According to optB86b-vdW, rhombohedral scandium(III) telluride (Sc₂Te₃) (space group R-3c) has a volume of 30 Å³/atom. Experimentally, Sc2Te3 (Fddd) has a volume of 29.41 Å³/atom (298 K, diffraction).
According to PBEsol, orthorhombic Ca₅MgGe₂O₂ (space group Imm2) has a volume of 19 Å³/atom.
According to PET-MAD-S 1.6 (machine-learned potential), orthorhombic Ag₂TiSeTe₂ (space group Cmc2₁) has a volume of 30 Å³/atom.
According to r2SCAN, cubic Pd₇Ni (space group Fm-3m) (remark: without LO-TO splitting) has a highest zone-center phonon of 244 cm-1.
According to HSE12, cubic Co₄Hf₃Ga (space group Im-3m) has a magnetic moment of 0.4 μB/atom.
At the PET-OMAD-S+D3(BJ) (machine-learned potential) level, Sr4As2HBr (space group R-3m) shows a shear modulus (Hill average) of 20.24 GPa, a Young's modulus (Hill average) of 49.84 GPa, an elastic constant C11 of 63.04 GPa, an elastic constant C12 of 22.61 GPa, an elastic constant C13 of 21.52 GPa and an elastic constant C33 of 34.17 GPa.
According to PBEsol, tetragonal AlSc₂Zr (space group P4/mmm) has a calculated band gap of 0.0 eV.
According to r2SCAN, tetragonal Hf₂SnSb₃ (space group P-4m2) (+1.5% biaxial strain in the (100) plane) has a lattice constant c of 8.792 Å, a density of 9.606 g/cm³, a mean distance to the nearest neighbour of 2.993 Å, a shortest distance from Sn to its first shell of neighbours of 2.876 Å, a longest distance from Sn to its first shell of neighbours of 3.106 Å and a strain normal to the (100) plane of -1.160 %.
At the HSE06+D3(BJ) level, rhombohedral zirconium ditelluride (ZrTe₂) (space group R-3m) (+2.4% uniaxial strain along [11-20], other dimensions held) shows a lowest optical phonon at the zone centre (negative if imaginary) of 104.5 cm⁻¹.
According to r2SCAN, monoclinic Mg₂CdZnSeS₃ (space group Cm) has an electron effective mass of 0.22 m_e.
At the PBEsol level, monoclinic Ra₂SrSeS₂ (space group C2/c) shows a static dielectric constant of 18.
According to SevenNet-l3i5 (machine-learned potential), tetragonal V₃Mo (space group P4/mmm) has an elastic constant C44 of 38.19 GPa, a Poisson's ratio (Hill average) of 0.393, a longitudinal speed of sound in a polycrystal of 5.811 km/s, a transverse speed of sound in a polycrystal of 2.437 km/s and an elastic Debye temperature of 339.6 K.